Computed values

With r2SCAN, we obtain for vacancy-ordered double perovskite Cs2SnCl6 (Fm-3m) (-1.2% biaxial strain in the (001) plane) an atomic volume of 31.6 Å³ per atom. When unstrained Cs2SnCl6 (Fm-3m) is measured, the volume is 30.97 Å³/atom (diffraction).